First-principles data

| Crystal | Space group | Case | Functional | Remark | Result | experiment |
|---|---|---|---|---|---|---|
| In2AlN3 | #164 | (0001) plane strained biaxially by -0.8% | SG4 | - | strain energy per atom 2.204 meV/atom; mean in-plane stress (negative in compression) -3.793 GPa | - |
| Ta2VFe2Co | #12 | - | r2SCAN+rVV10 | doubtful: it includes the strain energy of another functional's geometry | ΔHf -0.12 eV per atom | - |
| Co4N | Pm-3m | +0.8% biaxial strain in the (001) plane | r2SCAN | - | magnetic moment per atom 1.36 μB/atom | - |
| Y5N | #12 | - | PBEsol | - | volume 25.6 A^3/atom | - |
| MgAgCl3 | #148 | (0001) plane strained biaxially by +4.5% | PBEsol | without LO-TO splitting | ω_max(Γ) 265 1/cm | - |
| FrGaO2 | #122 | - | HSE12 | - | theoretical electronic band gap 5.01 eV | - |
| Cs2H6GeO6 | #148 | - | SevenNet-l3i5 (machine-learned potential) | doubtful: it relaxed to a cell whose proportions differ from the given one's by over 8% | B0 15 GPa | - |
| Fr2CdH4 | #139 | in the unit cell of Fr2MgH4 | PBEsol | - | static dielectric constant ε0 30.6 | - |
| NaOsO3 | #167 | - | PBEsol | without LO-TO splitting | ω_max(Γ) 744 1/cm | - |
| YScAu | I4mm | - | PBEsol | - | volume 23.2 A^3/atom | - |
| K3Lu3Se2S4 | #12 | - | r2SCAN+D3(BJ) | - | volume 25.6 A^3/atom | - |
| AuCuF6 | R-3 | - | LDA | doubtful: it relaxed to a cell whose proportions differ from the given one's by over 8% | volume 11.7 A^3/atom | - |
| InGa4PSb4 | #82 | in the unit cell of InAl4PSb4 | HSE06 | - | theoretical direct gap Eg,dir 0.799 eV | - |
| Ti6Nb4CoPd | #139 | (110) plane strained biaxially by +1% | HSE06 | - | theoretical electronic band gap 0.00 eV | - |
| Ni4NbV3 | #139 | - | r2SCAN+rVV10 | - | DOS near EF (about ±0.2 eV) 0.911 states/eV per atom | - |
| hcp gold | #194 | - | HSE06 | - | volume 17.6 A^3/atom | volume = 17.77 Å³/atom (diffraction) |
| nickel disilicide | #225 | - | HSE12s | - | volume 12.9 A^3/atom | volume = 13.17 Å³/atom (diffraction) |
| MgSnBr6 | R-3 | - | r2SCAN+D3(BJ) | - | volume 28.1 A^3/atom | - |
| MgZn6In | #187 | - | PET-OMAD-S (machine-learned potential) | doubtful: the cell is unstable against strain in DFT | c11 11.92 GPa; c12 107.6 GPa; c13 61.11 GPa; c33 106.5 GPa; c44 1.81 GPa | - |
| Ba2CaMgZn2Se6 | #12 | - | DSH | - | theoretical electronic band gap 3.43 eV | - |
| CuZnAl4 | #141 | - | r2SCAN+rVV10 | - | DOS near EF (about ±0.4 eV) 0.236 states/eV per atom | - |
| AcAg2BSe4 | #23 | - | AM05 | doubtful: the gap is so narrow that the bands may be crossed or inverted | theoretical electronic band gap 0.11 eV | - |
| CsInSe2 | #119 | - | r2SCAN | without LO-TO splitting | ω_max(Γ) 217 1/cm | - |
| delafossite CuInO2 | R-3m | +1.5% uniaxial strain along [11-20], other dimensions held | TASK | - | theoretical direct gap Eg,dir 1.530 eV | - |